Simulation summary

Q: What does PBE give for cubic Mo6Co4Ni2C (Fd-3m, No. 227)?
A: The E_f is -0.1 eV/atom.

Task: estimate the PBEsol result for orthorhombic HfZr2TiS8 (Pmm2, No. 25).
Answer: E_f -1.2 eV/atom

Q: What does PBEsol give for gallium(III) arsenide (+2% biaxial strain in the (110) plane) (remark: without LO-TO splitting)?
A: The ω_max(Γ) is 258 cm-1.
Measurements on unstrained GaAs (F-43m) find a highest zone-centre phonon of 268.2 cm⁻¹ (far-infrared ellipsometry).

Q: What does MACE-MPA-0 (machine-learned potential) give for orthorhombic BaCaZr2O6 (Pmm2, No. 25)?
A: The G_Hill is 58.00 GPa, the polycrystalline Young's modulus (Hill) is 151.3 GPa, the Poisson's ratio (Hill) is 0.304, the polycrystalline longitudinal sound velocity is 6.423 km s⁻¹, the transverse acoustic velocity vT in polycrystalline form is 3.406 km s⁻¹ and the elastic-constant Debye temperature TD is 458.1 K.

Task: estimate the LDA result for YGaInN3 (P3m1).
Answer: me* 0.15 m0

Task: estimate the LAK result for 4H-silicon.
Answer: mean atomic volume 20 Å³/atom
Measurements on Si (Fd-3m) find a volume of 20.02 Å³/atom (298 K, diffraction).

Q: What does PBE give for L10 iron platinum (P4/mmm, No. 123) (at 10 GPa)?
A: The cell parameter a is 2.687 angstrom, the lattice constant c is 3.710 angstrom, the ρ_calc is 15.56 g/cc, the average nearest-neighbour interatomic distance is 2.655 angstrom, the shortest bond length from Fe to its first coordination sphere is 2.655 angstrom and the d_max from Fe to its first coordination shell is 2.687 angstrom.
Experimentally, FePt (P4/mmm) at ambient pressure has a = 2.722, c = 3.7 Å (diffraction). Experimentally, FePt (tetraferroplatinum, tetragonal, P4/mmm) at ambient pressure has a density of 15.16 g/cm³.

Q: What does PET-MAD-S 1.6 (machine-learned potential) give for hexagonal Sc4CdPb (P-6m2, No. 187) (+2% uniaxial strain along [1-100])?
A: The mean atomic volume is 23 Å³/atom.

Task: estimate the PBEsol+D3(BJ) result for β-cristobalite silicon dioxide (Fd-3m, No. 227) (+2% biaxial strain in the (110) plane).
Answer: calculated minimum direct band gap 5.200 eV
In experiments on unstrained SiO2 (P42/mnm), the optical gap is 8.75 eV (single crystal, 290 K, optical absorption threshold).

Task: estimate the PBEsol result for BaSrRu2O6 (Pmma) (Pmma order with 67% unlike pairs).
Answer: mean atomic volume 12 Å³/atom

Task: estimate the PBE result for W2MoSi6 (C222).
Answer: d_max from Si to its first coordination shell 2.698 angstrom

Q: What does PBE give for Cu4InGa3O8 (P-3m1) (+1.5% biaxial strain in the (0001) plane)?
A: The out-of-plane strain normal to (0001) is -0.691 %.

Task: estimate the MACE-MPA-0 (machine-learned potential) result for rhombohedral LaSc2AlO6 (R32, No. 155).
Answer: G_Hill 51.50 GPa, polycrystalline Young's modulus (Hill) 137.2 GPa, elastic tensor component C11 255.9 GPa, elastic tensor component C12 137.0 GPa, elastic tensor component C13 75.73 GPa and elastic tensor component C33 177.3 GPa

Task: estimate the SevenNet-l3i5 (machine-learned potential) result for hexagonal Mg3Au (P6_3/mmc, No. 194) (+0.8% biaxial strain in the (0001) plane).
Answer: strain energy Es 0.910 meV/atom and ⟨σ∥⟩ (tension positive) 0.872 GPa

Task: estimate the PBE result for rhombohedral calcium cyanamide (R-3m, No. 166) (+4.5% shear strain between [0001] and [1-100]).
Answer: average nearest-neighbour interatomic distance 1.548 angstrom, shortest bond length from Ca to its first coordination sphere 2.483 angstrom and d_max from Ca to its first coordination shell 2.484 angstrom

Task: estimate the PBE result for monoclinic Cd2Sn6SSe5Te2 (Pm, No. 6) (on the lattice of Sn6Ge2SSe5Te2).
Answer: calculated Eg 0.4 eV